In experiments on In2LaRh (Cmcm), the volume is 22.85 Å³/atom (diffraction). rev-vdW-DF2 gives In2LaRh [Cmcm] a volume of 23.5 Å³/atom.